DFT results

DFT (r2SCAN) gives Mo<sub>3</sub>GeSi<sub>5</sub> (I4mm, No. 107) (+1% (110) biaxial strain) a strain normal to the (110) plane of -0.331 %.
rev-vdW-DF2 predicts that HfTiVSe<sub>6</sub> (Cm, No. 8) (-3% axial strain in the [010] direction) has a density of states within about 0.2 eV of the Fermi level of 0.535 states/eV per atom, a spin polarisation near the Fermi level of 54.51 %, a largest spin moment on one atom of 0.918 μB, an energy relative to the unstrained cell of 6.200 meV/atom and a uniaxial stress, positive in tension of -2.995 GPa.
hybrid DFT (HSE06) predicts that SrTl2MoWO8 (R3m) has a formation energy of -2.04 eV/atom.
MS0 gives AgBGeS<sub>4</sub> (I-4, No. 82) a hole mass (harmonic mean over directions) of 2.053 m_e.
PET-OMat-S (machine-learned potential) gives YScAlIn<sub>3</sub>Te<sub>6</sub> (C2, No. 5) (C2 chemical order, 47% hetero-pairs) a formation energy of -0.68 eV/atom.
HSE12s gives Zr<sub>4</sub>HfSiN<sub>2</sub> (P-6m2, No. 187) a density of states within about 0.2 eV of the Fermi level of 0.517 states/eV per atom.
DFT (r2SCAN) predicts that Sr5Bi2OTe (P4/mmm) (at 3 GPa) has a lattice constant a of 4.876 Å, a lattice constant c of 11.87 Å, a density of 5.882 g/cm³, a mean distance to the nearest neighbour of 2.935 Å, a shortest distance from Te to its first shell of neighbours of 3.138 Å and a longest distance from Te to its first shell of neighbours of 3.448 Å.
optPBE-vdW gives C<sub>13</sub>H<sub>9</sub>BrN<sub>2</sub>O<sub>2</sub>Se (P2<sub>1</sub>/c, No. 14) (remark: doubtful) a hole mass (harmonic mean over directions) of 6.001 m_e.
PET-MAD-S 1.6 (machine-learned potential) gives Pd5Ag2Sb (I4/mmm) a bulk modulus of 130 GPa.
DFT-PBEsol predicts that Cr4Al11 (P-1) (+3.6% uniaxial strain along [100], other dimensions held) has a magnetic moment of 0.30 μB/atom.
hybrid DFT (HSE06) gives γ-Ba<sub>4</sub>Ta<sub>2</sub>O<sub>9</sub> (P6<sub>3</sub>/m, No. 176) (-1.2% axial strain in the [1-100] direction) a lattice constant a of 6.044 Å, a lattice constant c of 16.57 Å, a density of 6.631 g/cm³, a mean distance to the nearest neighbour of 2.143 Å, a shortest distance from Ta to its first shell of neighbours of 1.888 Å and a longest distance from Ta to its first shell of neighbours of 1.891 Å. In experiments on unstrained Ba4Ta2O9 (P63/m), a = 6.189, c = 16.128 Å (diffraction).
r²SCAN+D3(BJ) predicts that zinc selenide (R-3m, No. 166) has a formation energy of -0.67 eV/atom. Experimentally, ZnSe (F-43m) has a formation enthalpy of -163 kJ/mol (298 K).